r²SCAN+D3(BJ) gives orthorhombic zirconium trisulfide (ZrS₃) (Cmcm) (under 4.5 GPa) a lattice parameter a of 5.005 Å, a b lattice parameter of 17.40 Å, a c-axis lattice parameter of 3.582 Å, a mass density of 3.992 g/cm^3 and an average distance from each atom to its closest neighbor of 2.324 Å. In the lab, ZrS3 (P21/m) at ambient pressure shows a density of 3.82 g/cm³.

rev-vdW-DF2 gives monoclinic InLaCa₂S₄ (P2/m) ((001)-plane biaxial strain: +2.4%) a cell volume per atom of 25.7 Å³/atom.

r2SCAN meta-GGA predicts that monoclinic SnCdPb₂Se₂S₂ (Pm) ((100)-plane biaxial strain: -1.6%) has a cell volume per atom of 25.4 Å³/atom.

rVV10 predicts that C32H16B2Co2O8 (P-1) (+2.4% uniaxial strain along [100]) has an average lateral strain of -0.871 %.

r²SCAN+rVV10 predicts that RuCrCoGa (F-43m) has a density of states N(E) averaged over approximately E_F ± 0.2 eV of 0.263 states/eV per atom, a mean Fermi velocity ⟨v_F⟩ of 2.358 10⁵ m/s, a spin polarization ratio near the Fermi energy of 46.39 % and a maximum local spin moment of 1.905 μ_B.

r2SCAN meta-GGA gives rhombohedral TlSiP (R3m) a Voigt–Reuss–Hill shear modulus of 36.99 GPa, a Hill-averaged Young's modulus of 93.11 GPa, a c11 of 113.0 GPa, a c12 of 40.47 GPa, a c13 of 31.45 GPa and a c33 of 147.9 GPa.

TPSS gives CaRhAs (P42/mmc) a cell volume per atom of 25.0 Å³/atom.

SevenNet-l3i5 (machine-learned potential) gives tetragonal Pt₄MnY₂As₃ (P4̄m2) a heat of formation of -0.82 eV atom⁻¹.

TASK predicts that γ-selenium dioxide (Pmc2₁) (under biaxial strain of -3% in the (001) plane, other dimensions fixed) has a calculated VBM–CBM gap of 4.53 eV.

SevenNet-0 (machine-learned potential) gives orthorhombic RuCoCaGe₂ (F222) (atomic ordering with F222 symmetry) a bulk elastic modulus of 92 GPa.

PET-OMat-S (machine-learned potential) predicts that cubic PdHf₃ (Pm3̄n) has a cell volume per atom of 20.1 Å³/atom.

r²SCAN+D3(BJ) gives monoclinic IrCuCl₆ (C2/m) a calculated VBM–CBM gap of 0.00 eV.

DFT (PBEsol) predicts that trigonal ZrSrTeO₆ (P312) has a Voigt–Reuss–Hill shear modulus of 41.94 GPa, a Hill-averaged Young's modulus of 109.2 GPa, a c11 of 208.4 GPa, a c12 of 108.8 GPa and a c13 of 51.45 GPa.

sX-LDA predicts that NiWO4 (P2/c) (at 8 GPa) has a maximum local spin moment of 1.803 μ_B. Measurements on NiWO4 (P2/c) at ambient pressure find an ordered moment of 2.25 μB (single crystal, for Ni, single-crystal neutron diffraction).

DFT (PBEsol) gives monoclinic SnHgTl₂S₄ (C2) (at the lattice parameters of Cs₂HgSnS₄) a directionally averaged hole effective mass (harmonic mean) of 1.072 m₀.

revPBE0 predicts that tetragonal AuBaSeF (P4/nmm) has a cell volume per atom of 22.7 Å³/atom.

r2SCAN meta-GGA gives cubic AlCoIrMn (F4̄3m) a lattice parameter a of 5.878 Å, a mass density of 10.89 g/cm^3 and an average distance from each atom to its closest neighbor of 2.545 Å.

SOGGA11 gives hexagonal Ni₇W (P6̄m2) (uniaxial ε_[11̄00] = +3%, ε_⊥ = 0) a density of states N(E) averaged over approximately E_F ± 0.2 eV of 1.314 states/eV per atom, a total energy per atom referenced to zero strain of 9.023 meV/atom and a uniaxial stress (tension positive) of 7.815 GPa.

r²SCAN-L predicts that Zr5S4 (I4/m) (+0.75% biaxial strain in the (001) plane) has a density of states N(E) averaged over approximately E_F ± 0.2 eV of 0.748 states/eV per atom.

HSE06 hybrid DFT predicts that tetragonal Au₃V (I4/mmm) (remark: not the ground state; doubtful: it includes the strain energy of another functional's geometry) has a heat of formation of -0.17 eV atom⁻¹.

r²SCAN+D3(BJ) predicts that Bi2Te3-type In2Te3 (R-3m) (+2.25% uniaxial strain along [11-20], other dimensions held) has an average distance from each atom to its closest neighbor of 2.930 Å, a shortest bond length from In to its first coordination sphere of 2.880 Å and a maximum first-shell In–neighbour separation r_max of 3.184 Å.

HSE06 hybrid DFT gives monoclinic V₂AgScO₇ (C2) a calculated E_g^dir of 3.706 eV.

DFT (PBEsol) predicts that TiNbGa2As2 (P4mm) has a calculated VBM–CBM gap of 0.00 eV.

r2SCAN meta-GGA gives B2 AlIr (under 4 GPa) (remark: without LO-TO splitting) a highest-frequency Γ mode without LO–TO splitting of 307 1/cm.

rSCAN predicts that monoclinic indium arsenate (InAsO₄) (P2₁/c) has an electron effective mass of 0.23 m₀.

optPBE-vdW predicts that tetragonal SnNi₃Pt₄ (I4/mmm) (alternating spin-up and spin-down (110) planes) has a total magnetic moment per atom of 0.00 Bohr magnetons per atom.

HSE06 hybrid DFT gives Ti4Co3IrP4 (P-43m) (remark: doubtful: two programs disagree under PBEsol) a k at 589 nm of 0.003.

rev-vdW-DF2 predicts that rhombohedral Ge₃Bi₂Te₆ (R3̄m) (sheared by +1.8% between the [11̄00] and [0001] axes) has a directionally averaged hole effective mass (harmonic mean) of 0.090 m₀, a total energy per atom referenced to zero strain of 0.905 meV/atom and a shear stress τ of 0.497 GPa.

DFT (PBEsol) predicts that trigonal Hg₆S₄SeTe (P3m1) has a heat of formation of -0.19 eV atom⁻¹.

MACE-MPA-0 (machine-learned potential) predicts that ZnHg4Se2Te3 (I-4m2) (+0.5% biaxial strain in the (001) plane) has a total energy per atom referenced to zero strain of 0.202 meV/atom and an average in-plane normal stress (+ tensile, − compressive) of 0.195 GPa.

r2SCAN meta-GGA predicts that triclinic copper tungstate (under 3 GPa) has a cell volume per atom of 10.8 Å³/atom. Measurements on CuWO4 (P-1) at ambient pressure find a volume of 11.02 Å³/atom (diffraction).

DFT (PBEsol) gives cubic germanium diphosphide (GeP₂) (Pa3̄) a cell volume per atom of 17.4 Å³/atom.